Relaxed structures from a DFT study of Pd on Mg's site in MgO (Fm-3m)

They can include metastable forms and reference structures, such as a clean host or a free molecule. Learned potentials proposed many of the starting structures, and made any amorphous part.

A periodic cell (Mg38O39Pd, charge -2), relaxed in r2SCAN with forces of up to 0.17 eV/Å left:
78
Lattice="-6.306 4.204 6.306 -6.306 -6.306 4.204 6.306 4.204 6.306" pbc="T T T"
O -2.103 -2.102 2.092
Mg -2.061 0.001 2.053
O 0.001 0.002 2.365
Mg -4.24 -4.253 4.197
O -4.187 -2.083 4.191
Mg -2.109 -2.092 4.185
Mg -4.197 0.012 4.211
O -2.122 0.007 4.224
O -4.201 2.107 4.202
Mg -2.098 2.099 4.206
O 0.001 2.126 4.225
Mg 2.1 2.099 4.206
Mg 0.001 0.014 4.277
Mg -6.305 -4.257 6.255
O -4.201 -4.212 6.3
O -6.305 -2.103 6.306
Mg -4.197 -2.118 6.29
O -2.122 -2.112 6.277
Mg -6.305 -0.07 6.316
O -4.186 -0.023 6.31
Mg -2.109 -0.013 6.316
O 0.001 0.006 6.3
O -6.305 1.85 6.306
Mg -4.24 2.148 6.304
O -2.075 2.074 6.309
Mg 0.001 2.081 6.316
O 2.078 2.074 6.309
O -8.381 -2.111 8.377
Mg -6.305 -2.117 8.383
O -4.229 -2.111 8.377
Mg -2.06 -2.106 8.448
Mg 0.001 -0.055 8.448
Mg -8.403 -0.008 8.402
O -6.305 -0.025 8.426
Mg -4.207 -0.008 8.402
O -2.103 -0.004 8.409
O -4.201 2.102 8.398
Mg -2.097 2.106 8.405
O 0.001 2.123 8.381
Mg 2.099 2.106 8.405
Mg -6.305 2.153 8.359
Mg -4.243 4.205 8.359
O -2.075 4.209 8.431
Mg 0.001 4.215 8.425
O 2.077 4.209 8.431
O -10.234 -2.104 10.506
Mg -8.325 -2.104 10.506
O -6.305 -2.104 10.506
Mg -4.285 -2.104 10.506
O -2.376 -2.104 10.506
O -8.382 0.024 10.498
Mg -6.305 0.017 10.491
O -4.229 0.024 10.498
Mg -2.064 -0.049 10.503
O 0.001 0.248 10.502
O -6.305 2.092 10.507
Mg -4.195 2.112 10.491
O -2.118 2.121 10.497
Mg 0.001 2.168 10.492
O -4.182 4.211 10.53
Mg -2.107 4.216 10.517
O 0.001 4.201 10.501
O -2.102 6.311 10.508
Mg 0.001 6.355 10.552
Mg -6.305 2.084 12.53
Mg -8.403 -0.001 12.601
O -6.305 -0.028 12.582
Mg -4.206 -0.001 12.601
O -2.102 -0.008 12.606
O -4.181 2.092 12.583
Mg -2.107 2.086 12.596
Mg -4.195 4.191 12.622
O -2.118 4.181 12.616
Mg -2.064 6.352 12.61
O -6.305 2.097 14.441
O -4.201 4.2 14.715
Mg -4.243 2.098 14.754
Pd -6.305 2.099 16.809
